B2 CdAg was studied in RPBE, where its atomic volume equals 20.4 Å³ per atom. As measured, it has a volume of 18.46 Å³/atom (diffraction). Within PBEsol, Sr3NP (space group Pm-3m) is found to have an atomic volume of 25.2 Å³ per atom. Within PET-OMat-S (machine-learned potential), ZrTiNbN3 (space group I4mm) (under biaxial strain of -0.5% in the (001) plane) is found to have an atomic volume of 11.0 Å³ per atom. Ti7NbC4 (space group R3m) (under biaxial strain of +2.4% in the (10-10) plane) was studied in GFN1-xTB (tight binding), where its atomic volume equals 12.3 Å³ per atom.